{"formula": "NbO4Y", "sg": "P21", "case": "biaxially strained by -3% in the (001) plane", "lab value": "unstrained NbO4Y (C2/c): volume = 12.36 Å³/atom (diffraction)", "xc": "PET-OMat-S (machine-learned potential)", "volume [Å³ per atom]": 12.0}
{"formula": "ordered Ti0.5Zr0.5C", "sg": "P4/mmm", "case": "at the lattice parameters of TiTaC2", "xc": "PBE", "DOS near E_F (about ±0.2 eV) [states/eV per atom]": 0.153, "avg. Fermi velocity v_F [10⁵ m/s]": 4.925}
{"formula": "LiGaO2", "sg": "P63/mmc", "lab value": "LiGaO2 (Pna21): volume = 10.75 Å³/atom (diffraction)", "xc": "vdW-DF-C09", "volume [Å³ per atom]": 11.1}
{"formula": "As2Ga3P", "sg": "Cm", "case": "uniaxial strain ε = +1% along [010]", "xc": "PBE", "lattice parameter along the a axis [Å]": 6.915, "b-axis length [Å]": 12.13, "lattice constant c [Å]": 6.917, "ρ [g/cm^3]": 4.728, "average distance from each atom to its closest neighbor [Å]": 2.430, "shortest As–neighbor distance in the first coordination shell [Å]": 2.455}
{"formula": "Ge4PbSi3", "sg": "Pm", "xc": "PBE", "average distance from the Pb site to its 4 nearest neighbors [Å]": 2.638}
{"formula": "Na2ZrWS4", "sg": "P-6m2", "case": "+1% biaxial strain in the (11-20) plane", "xc": "PBE", "volume [Å³ per atom]": 19.2}
{"formula": "ordered Sn2Si0.5Ge0.5N4", "sg": "Pm", "xc": "r2SCAN", "calculated minimum direct energy gap [eV]": 1.280}
{"formula": "ordered Al2.5Ga0.5N2As", "sg": "P31m", "xc": "PBEsol", "remark": "without LO-TO splitting", "maximum zone-center phonon frequency (no LO-TO splitting) [cm-1]": 719}
{"formula": "Ir2Cu3Al3", "sg": "C2/m", "xc": "vdW-DF-cx", "DOS near E_F (about ±0.2 eV) [states/eV per atom]": 0.326}
{"formula": "AlCuO2", "sg": "P4mm", "xc": "PBE", "avg. Fermi velocity v_F [10⁵ m/s]": 1.684}
{"formula": "sphalerite (SZn)", "lab value": "electronic permittivity = 5.1 (cubic, 298 K), refractive index = 2.36 (β, single crystal, at 600 nm); SZn (wurtzite, P63mc): size of the birefringence = 0.004 (single crystal, at 1400 nm)", "xc": "PBE+D2", "relative permittivity ε_r (electronic contribution, averaged over directions)": 5.968, "polarization-averaged long-wavelength refractive index": 2.443, "optical anisotropy Δn (n_e − n_o)": 0.000}
{"formula": "C2CdSnTi4", "sg": "P-6m2", "case": "biaxially strained by +2.4% in the (0001) plane", "xc": "PET-OMAD-S (machine-learned potential)", "volume [Å³ per atom]": 15.0}
{"formula": "Se2Te5Zn7", "sg": "R3m", "xc": "PET-OMat-S (machine-learned potential)", "arithmetic mean of the Voigt and Reuss shear moduli [GPa]": 21.46, "E_Hill [GPa]": 55.48, "elastic stiffness constant C11 [GPa]": 78.51, "elastic stiffness constant C12 [GPa]": 30.69, "elastic stiffness constant C13 [GPa]": 23.67, "elastic stiffness constant C33 [GPa]": 87.61}
{"formula": "CuAlCl2Br2", "sg": "Cm", "case": "+2% uniaxial strain along [010], other dimensions held", "xc": "PET-OMat-S+D3(BJ) (machine-learned potential)", "elastic strain energy [meV atom⁻¹]": 1.971, "uniaxial stress (tension positive) [GPa]": 1.327}
{"formula": "Pb3Zn", "sg": "I4/mmm", "xc": "r2SCAN", "formation energy [eV/atom]": 0.16}
{"formula": "Ni7Pd", "sg": "Fm-3m", "xc": "MACE-MPA-0 (machine-learned potential)", "longitudinal acoustic velocity (polycrystalline average) [km s⁻¹]": 5.955, "transverse sound velocity v_t of the polycrystalline aggregate [km s⁻¹]": 3.147, "Debye temperature (elastic) [K]": 463.2}
{"formula": "ordered Zr0.5Ti0.5O2", "sg": "Cmmm", "case": "uniaxial strain ε = +1.5% along [001]", "xc": "rigid-ion Morse (force field)", "elastic strain energy [meV atom⁻¹]": 2.686, "uniaxial stress (tension positive) [GPa]": 4.934}
{"formula": "FH6PSi", "case": "freestanding sheet", "xc": "PBEsol", "remark": "doubtful", "E_vac − E_CBM [eV]": 2.36}
{"formula": "CdPbTe2", "sg": "I4/mcm", "case": "pressurized to 4.5 GPa", "xc": "r2SCAN", "calculated VBM–CBM gap [eV]": 0.52}
{"formula": "AlGaO3", "sg": "I4/mcm", "xc": "PBEsol", "volume [Å³ per atom]": 9.4}
{"formula": "ordered In0.2Ga0.8Sb", "sg": "I-4", "xc": "MACE-MPA-0 (machine-learned potential)", "lowest zone-center optical phonon frequency (negative if imaginary) [cm-1]": 63.59}
{"formula": "Si2TaTi", "sg": "Immm", "case": "biaxially strained by +3% in the (010) plane", "xc": "MACE-MPA-0 (machine-learned potential)", "elastic strain energy [meV atom⁻¹]": 21.77, "mean in-plane stress (negative in compression) [GPa]": 6.478}
{"formula": "PbSi5Sn2", "sg": "Cmm2", "xc": "rSCAN", "DOS near E_F (about ±0.2 eV) [states/eV per atom]": 0.042}
{"formula": "CdIn", "sg": "Pmmn", "case": "biaxially strained by -1.5% in the (001) plane", "xc": "PBEsol", "largest In–ligand distance in the first coordination shell [Å]": 3.449, "relative change in the (001) interplanar spacing [%]": 2.531}
{"formula": "Fe3Co2Pd", "sg": "Cmmm", "xc": "PBE", "ρ [g/cm^3]": 8.735, "average distance from each atom to its closest neighbor [Å]": 2.477, "lattice parameter along the a axis [Å]": 4.030, "b-axis length [Å]": 11.96, "lattice constant c [Å]": 3.090, "average distance from the Pd site to its 14 nearest neighbors [Å]": 2.718}
{"formula": "ordered SnGe0.5Si1.5N4", "sg": "Pm", "case": "biaxially strained by -2% in the (001) plane", "xc": "PBEsol", "largest Sn–ligand distance in the first coordination shell [Å]": 2.079, "relative change in the (001) interplanar spacing [%]": 1.464}
{"formula": "ordered SnS1.75Se0.25", "sg": "R3m", "xc": "MACE-MPA-0 (machine-learned potential)", "formation energy [eV/atom]": -0.39}
{"formula": "Al2CoLa", "sg": "Cmmm", "xc": "PBE", "volume [Å³ per atom]": 20.4}
{"formula": "Al2H8Mg", "sg": "P-3m1", "lab value": "formation enthalpy = -96.6 kJ/mol (single crystal)", "xc": "r2SCAN+rVV10", "remark": "doubtful: it includes the strain energy of another functional's geometry", "formation energy [eV/atom]": -0.08}
{"formula": "Mn6PdRu", "sg": "P-6m2", "case": "biaxially strained by -0.75% in the (0001) plane", "xc": "LDA", "DOS near E_F (about ±0.2 eV) [states/eV per atom]": 1.084}
{"formula": "AlHfN3Ti3", "sg": "P-6m2", "case": "uniaxial strain ε = +2% along [11-20]", "xc": "PBEsol", "DOS near E_F (about ±0.4 eV) [states/eV per atom]": 0.296, "elastic strain energy [meV atom⁻¹]": 4.977, "uniaxial stress (tension positive) [GPa]": 6.675}
{"formula": "MnTi2SnO6", "sg": "R3", "case": "+1.5% biaxial strain in the (0001) plane, other dimensions held", "xc": "PBEsol", "magnetization M [μB/atom]": 0.50}